Calculated properties

RbBr [#225], keeping the KBr lattice by GGA-PBE → calculated direct band gap 4.532 eV; vs measured: unstrained RbBr (NaCl structure, Fm-3m): band gap = 7.2 eV
Al4NPSb2 [#160], 1 GPa by PET-MAD-S 1.6 (machine-learned potential) → atomic volume 21.6 Å³/atom
GeBiTe2 [#166], ordered, space group P2/m, 50% unlike pairs by GGA-PBE → density of states N(E) averaged over approximately E_F ± 0.4 eV 0.506 states/eV per atom, relative energy vs. R-3m ordering 0.018 meV atom⁻¹
BiAsTa2O4S4, sheet by GGA-PBEsol → calculated direct band gap 2.212 eV
W5Ge3 [#193] by r²SCAN → density of states N(E) averaged over approximately E_F ± 0.4 eV 0.663 states/eV per atom
Mg3Zn5O8 [Cm], -1.5% biaxial strain in the (100) plane by GGA-PBEsol → atomic volume 11.7 Å³/atom
HfTi2N3 [#15] by PET-OMat-S (machine-learned potential) → E_f -1.78 eV/atom
ZrTiO4 [Pmn21] by GGA-PBEsol → calculated bandgap energy 2.13 eV; vs measured: ZrTiO4 (alloy, Pbcn): band gap = 3.65 eV (diffuse reflectance at room temperature)
CuPt-ordered Ga0.5Al0.5As, -3% [1-100] uniaxial strain by PET-OMat-S (machine-learned potential) → energy relative to the unstrained structure 6.854 meV atom⁻¹, tension-positive uniaxial stress -3.080 GPa
rock-salt NaBr [Fm-3m] by GGA-PBEsol → atomic volume 26.1 Å³/atom; vs measured: volume = 26.65 Å³/atom (305 K, diffraction)
V2CrFe [P4/mmm] by TPSS → calculated bandgap energy 0.00 eV
Mg4As2Se [P-6m2] by GGA-PBEsol → a-axis length 4.501 Å, c 10.80 Å, mass per unit volume 2.857 g/cm3, avg. NN distance r_NN 2.540 Å
Zr2CN [#123], +3% [001] uniaxial strain by MACE-MPA-0 (machine-learned potential) (remark: without LO-TO splitting) → ω_max(Γ) 404 cm-1
CrNbN2 [Fd-3m] by r²SCAN → calculated bandgap energy 0.00 eV
ordered Mg0.5Zn0.5 [#187], +1.5% isotropic strain within the (0001) plane by GGA-PBE → density of states N(E) averaged over approximately E_F ± 0.2 eV 0.301 states/eV per atom, average Fermi velocity 11.19 10⁵ m/s
Mg4S2SeTe [#156] by PET-OMat-S (machine-learned potential) → VRH shear modulus G 15.35 GPa, Young's modulus E in the Hill approximation 41.30 GPa, stiffness matrix element C11 67.13 GPa, stiffness matrix element C12 36.55 GPa, stiffness matrix element C13 31.77 GPa, stiffness matrix element C33 66.91 GPa
MgFeO2 [#123] by GGA-PBEsol → net magnetization 0.72 Bohr magnetons per atom
PtRu3 [R-3m], -1.5% uniaxial strain along [1-100] by GGA-PBEsol → atomic volume 13.7 Å³/atom
FeNiO2 [#12] by SCAN (remark: doubtful: the average over energy may be far from the value at the Fermi level itself, and can even change the other way) → density of states N(E) averaged over approximately E_F ± 0.4 eV 0.455 states/eV per atom
ordered K0.75Li0.25Ge [#62] by GGA-PBEsol → atomic volume 28.7 Å³/atom
PbZnF4 [#36] by r²SCAN → atomic volume 13.9 Å³/atom
CrMnO4 [#11] by PBE+U → net magnetization 0.83 Bohr magnetons per atom; vs measured: Mn0.5Cr0.5O2 (alloy, orthorhombically distorted rutile, CaCl2 type, Pnnm): saturation moment per atom = 0.107 μB
fluorite-type Al2Cu [#225], +3% biaxial strain parallel to (001), zero out-of-plane strain by SCAN → calculated bandgap energy 0.00 eV; vs measured: unstrained Al2Cu (Al2Cu type, I4/mcm): band gap = 0 eV (a metal, no gap)
Sn3Ge4SeTe6 [#8] by r²SCAN → atomic volume 29.5 Å³/atom
AsI3 [#148], +0.8% [1-100] uniaxial strain by HSE06@PBE → calculated bandgap energy 2.83 eV; vs measured: unstrained AsI3 (R-3): band gap = 2.54 eV (single crystal, linear extrapolation to 0 K)
Hg2Zn5S6Se [#160], -2.25% isotropic strain within the (0001) plane by GGA-PBE → out-of-plane strain ε_⊥ for the (0001) orientation 1.520 %
YAl2N3 [#11] by GGA-PBEsol → Debye temperature Θ_D from the average sound velocity 720.9 K
In3Ag5O4 [#12] by GGA-PBEsol (remark: doubtful: the average over energy may be far from the value at the Fermi level itself, and can even change the other way) → density of states N(E) averaged over approximately E_F ± 0.4 eV 0.203 states/eV per atom
Si2N2O [Cmc21], +2% uniaxial strain along [100], other dimensions held by GGA-PBE → avg. NN distance r_NN 1.686 Å, distance from oxygen to the closest atom in its first coordination shell 1.651 Å, longest O bond length in the first coordination shell 1.651 Å
Janus MoSSe, keeping the GeSSe lattice by DFT-LDA → average Fermi velocity 2.205 10⁵ m/s
WP [#187] by GGA-PBE → atomic volume 14.7 Å³/atom; vs measured: WP (Pnma): volume = 14.39 Å³/atom (diffraction)
VSnSe4 [#10] by PBE+D3(BJ) → a-axis length 5.684 Å, lattice parameter b 3.559 Å, c 6.647 Å, mass per unit volume 6.000 g/cm3, avg. NN distance r_NN 2.539 Å, lattice angle β of the conventional cell 91.74 degrees